compound; space group; case; theory; remark; result; measured
HAlO2; Cmc21; +0.8% biaxial strain in the (010) plane; PBE+D3(BJ); -; volume 8.1 A^3/atom; unstrained HAlO2 (Cmc21): volume = 8.16 Å³/atom (diffraction)
PtAgCu2; C2/m; -; SevenNet-0 (machine-learned potential); -; E_form -0.02 eV per atom; -
NaNdO2; I41/amd; in the NaGdO2 lattice; PBE; -; "average nearest-neighbour interatomic distance 2.356 Å; average of the 6 shortest interatomic distances from the Nd site 2.361 Å"; -
ordered W0.75Mo0.25Se2; Pmm2; uniaxially strained by +3% along [010], zero transverse strain; PBE+D3(BJ); -; calculated lowest direct band-gap energy E_dir 1.097 eV; -
Ga2Al2GeO8; C2/m; on the lattice of Ga2Al2SiO8; PBEsol; without LO-TO splitting; highest phonon wavenumber at q = 0 (without LO–TO splitting) 902 cm⁻¹; -
CrFeZnTl; P4mm; -; PBE+rVV10L; not the ground state; volume 15.8 A^3/atom; -
MgCu2SnTe4; I-4; on the lattice of MgCu2GeTe4; PBE; -; calculated energy band gap 0.00 eV; -
RhAl3; Pm-3m; +2% uniaxial strain along [111]; rev-vdW-DF2; -; "density of electronic states g(E) within roughly 0.2 eV on either side of the Fermi level 0.315 states/eV per atom; average vF 6.369 10⁵ m/s; total energy per atom referenced to zero strain 1.827 meV atom⁻¹; uniaxial stress (tension positive) 1.905 GPa"; -
HfZrTiN3; P3m1; +1.6% biaxial (0001) strain at constant perpendicular cell length; LDA; -; "density of electronic states g(E) within roughly 0.4 eV on either side of the Fermi level 0.349 states/eV per atom; total energy per atom referenced to zero strain 10.92 meV atom⁻¹; average of the two in-plane principal stresses (tension taken as positive) 10.16 GPa"; -
CaPbZr2O6; Amm2; pressurized to 8 GPa; HSE06@PBE; -; calculated energy band gap 4.16 eV; -
PdBrCl; Cc; -; rev-vdW-DF2; -; reciprocal of the direction-averaged inverse hole effective mass 1.808 mₑ; -
HfN; P63mc; at 5 GPa; PET-MAD-S 1.6 (machine-learned potential); -; volume 14.3 A^3/atom; HfN (Fm-3m) at ambient pressure: volume = 11.53 Å³/atom (diffraction)